manganese iron chromium nitride Mn4FeCr7N12 (P4mm) by DFT-r2SCAN → volume 9 A^3/atom
BaZr2Ir3Al3 (P4/nmm) by DFT-r2SCAN → volume 20 A^3/atom
lead oxide PbO2 (P-3m1) by r²SCAN+rVV10 → volume 14 A^3/atom [experimental value: PbO2 (P42/mnm): volume = 13.87 Å³/atom (diffraction)]
Li4Ta3Mo4Re3N16 (Amm2) by DFT-r2SCAN → volume 10 A^3/atom
CdGeI4 (P-3m1) by r²SCAN+rVV10 → volume 36 A^3/atom
erbium rhodium silicide ErRh3Si2 (Cccm) by DFT-r2SCAN → volume 16 A^3/atom
HfZnGa2 (P4/mmm) by DFT-r2SCAN → volume 16 A^3/atom
BiMg16Sb7N24 (Pm) by r²SCANh → volume 14 A^3/atom